First-principles data

With PBE+D3(BJ), we obtain for trigonal VSnS₄ (P3m1, #156) a largest spin moment on one atom of 1.012 μB.
With PBEsol, we obtain for MnTe (Cmcm) (+4.5% biaxial strain in the (001) plane) a longest distance from Te to its first shell of neighbours of 2.916 Å and a strain normal to the (001) plane of -4.224 %.
Calculations on rhombohedral ordered In₀.₅Al₁.₅O₃ (R3̄, #148) (at the lattice parameters of GaAl₃O₆) with LDA (VWN) yield a theoretical band gap of 4.53 eV.
With PBE, we obtain for Hg4S2SeTe (P3m1) a lowest optical phonon at the zone centre (negative if imaginary) of 13.15 cm⁻¹.
With PBE, we obtain for trigonal strontium magnesium niobate (Sr₃MgNb₂O₉) (P3̄m1, #164) (remark: doubtful) a hole mass (harmonic mean over directions) of 1.280 m_e.
Calculations on rhombohedral Cs₄HfZrI₁₂ (R3̄m, #166) with PBEsol yield a shear modulus (Hill average) of 6.00 GPa, a Young's modulus (Hill average) of 15.23 GPa, an elastic constant C11 of 20.17 GPa, an elastic constant C12 of 7.04 GPa and an elastic constant C13 of 5.80 GPa.
Calculations on tetragonal Co₃Pt₂Pd (P4/mmm, #123) (+1.6% [110] uniaxial strain) with PBEsol yield a density of states within about 0.2 eV of the Fermi level of 1.168 states/eV per atom, a spin polarisation near the Fermi level of -69.11 %, a largest spin moment on one atom of 1.853 μB and a uniaxial stress, positive in tension of 3.402 GPa.
With HSE06, we obtain for CuCrO2 (C2/m) (+1% biaxial strain in the (001) plane, other dimensions held) a largest spin moment on one atom of 2.884 μB. Experiment gives CuCrO2 (R-3m) an ordered moment of 2.8 μB (for Cr, give or take 0.2, the largest moment of an elliptical helix, at 5 K, by neutron diffraction, on a single crystal).